1. ZrThN2S (No. 156): HSE06 computed least direct gap 2.51 eV
2. BeMgSrSb2 (No. 156): r2SCAN computed least direct gap 1.42 eV
3. NiP2S6 (No. 3): r²SCAN+rVV10 computed least direct gap 1.14 eV
4. hexagonal HgO: HSE06 computed least direct gap 2.77 eV
5. CaGeP2S6 (No. 4): HSE06 computed least direct gap 3.07 eV
6. orthorhombic BaI2 (Pnma): HSE06 computed least direct gap 4.19 eV
7. Cd4CsAs3 (No. 123): r²SCAN+rVV10 computed least direct gap 0.60 eV
8. CdSb2O6 (No. 162): r²SCAN+rVV10 computed least direct gap 2.76 eV
9. Cs2Si2Se5 (C2/c): HSE06 computed least direct gap 3.19 eV
10. SnN2H6Br2 (No. 5): HSE06 computed least direct gap 3.39 eV
11. InSb(P2O7)2 (Pna21): HSE06 computed least direct gap 5.42 eV
12. K2AgSb (Cmcm): HSE06 computed least direct gap 1.96 eV
13. InSe (No. 160): HSE06+D3 computed least direct gap 1.13 eV, density 5.72 g/cm³, energy above competing phases 7 meV/atom [experiment: smallest direct gap = 1.35 eV (rhombohedral), density = 5.53 g/cm³ (rhombohedral)]
14. TiGe2F6 (No. 12): HSE06 computed least direct gap 0.33 eV
15. MgTe (F-43m): HSE06 computed least direct gap 3.33 eV [experiment: band gap = 3.5 eV (quoted in the Experimental column of Table 1)]
16. CaLaAlO4 (I4mm): HSE06 computed least direct gap 4.93 eV
17. RaBaZnN2 (C2/m): HSE06 computed least direct gap 2.20 eV, computed band gap with spin-orbit coupling 1.91 eV
18. TiMgBi2O6 (No. 14): HSE06 computed least direct gap 3.59 eV
19. BaNbO2N (P4mm): r2SCAN computed least direct gap 2.11 eV
20. Mg4Sb2O9 (No. 165): r2SCAN computed least direct gap 3.80 eV
21. RbSiH3 (No. 160): HSE06 computed least direct gap 3.68 eV
22. TaNd3O7 (No. 36): r2SCAN (remark: 4f levels left out) computed least direct gap 4.09 eV
23. Bi3NaO4Br2 (No. 38): HSE06 computed least direct gap 3.82 eV
24. In2Se3 (No. 11): HSE06 computed least direct gap 1.68 eV [experiment: In2Se3 (phase not stated): smallest direct gap = 1.42 eV (direct)]